Pb2ZrSnO6 (space group Pmm2), +1.5% uniaxial strain along [100] / HSE06@PBE / calculated minimum direct band gap 3.880 eV
GeSi4Sn (space group No. 44) / revPBE / calculated minimum direct band gap 0.341 eV
BiSb5Te9, 2D form, uniaxially strained in-plane by -1%, normal to a shortest lattice vector / HSE06@PBE / calculated minimum direct band gap 1.266 eV
CdF8Mg3 (space group No. 65), uniaxially strained by +4.5% along [100], zero transverse strain / PBE+D4 / calculated minimum direct band gap 5.123 eV
MoO12W3 (space group No. 123), +1% equibiaxial strain in (001), other strain components zero / DFT (PBEsol) / calculated minimum direct band gap 0.216 eV
CuS2Sb (space group No. 62) / DFT (r2SCAN) / calculated minimum direct band gap 1.207 eV; vs lab value: smallest direct gap 1.45 eV (powder, diffuse reflectance)
Sn2Ge3SiN8 (space group Pm), +2% biaxial strain in the (001) plane, other dimensions held / PBE0@PBE / calculated minimum direct band gap 2.898 eV
CaHfKNbO6 (space group No. 216) / DFT (PBEsol) / calculated minimum direct band gap 2.497 eV
Ag6CrGeS8 (space group No. 6), (010) in-plane biaxial strain of -2% / DFT-LDA / calculated minimum direct band gap 0.544 eV
O6PbSr2Zr (space group No. 12) / DFT (PBE) / calculated minimum direct band gap 2.055 eV
Mo2SeTe3 (space group No. 156), -2.25% equibiaxial strain in (0001), other strain components zero / HSE06@PBE / calculated minimum direct band gap 1.390 eV
zinc-blende InP (space group F-43m) / PBE+D3(BJ) / calculated minimum direct band gap 0.605 eV; vs lab value: band gap 1.34 eV (zinc blende, 300 K)
Ru4Ge3C (space group R3), +1.5% uniaxial strain along [0001], other dimensions held / GW (G0W0 from PBE) (remark: doubtful: the step to a band edge, which was taken from another method's bands, may not hold here) / calculated minimum direct band gap 0.309 eV
LiCuCl2 (space group P4/mmm) / hybrid DFT (HSE06) / calculated minimum direct band gap 3.509 eV
BiO6Pb2Sc (space group No. 123), at 3 GPa / DFT (r2SCAN) / calculated minimum direct band gap 0.310 eV
1T-HfSe2 / hybrid DFT (HSE06) / calculated minimum direct band gap 2.151 eV; vs lab value: smallest direct gap 2.02 eV (1T, reflectivity)